Simulation summary

CsAgSiCl₆ (P2₁) | r2SCAN+rVV10 | mean atomic volume: 28.0 Å³/atom
K₃NiO₂(SeO₃) (P-1) | r2SCAN+U | mean atomic volume: 19.4 Å³/atom
Pb₂VTcO₆ (C2/m) | r2SCAN+U | mean atomic volume: 12.2 Å³/atom
Cu₂FeGeSe₄ (I-42m) | r2SCAN meta-GGA | mean atomic volume: 21.7 Å³/atom
Si₃O₅(OH)₂ (C2) | r2SCAN+rVV10 | mean atomic volume: 11.6 Å³/atom
MgCl2 (P-3m1) | GGA-PBE | mean atomic volume: 26.5 Å³/atom; vs measured: volume = 22.68 Å³/atom (diffraction)
MnF3 (R-3c) | r2SCAN meta-GGA | mean atomic volume: 13.6 Å³/atom; vs measured: MnF3 (C2/c): volume = 12.55 Å³/atom (diffraction)
CoRh (Pm-3m) | r2SCAN meta-GGA | mean atomic volume: 12.9 Å³/atom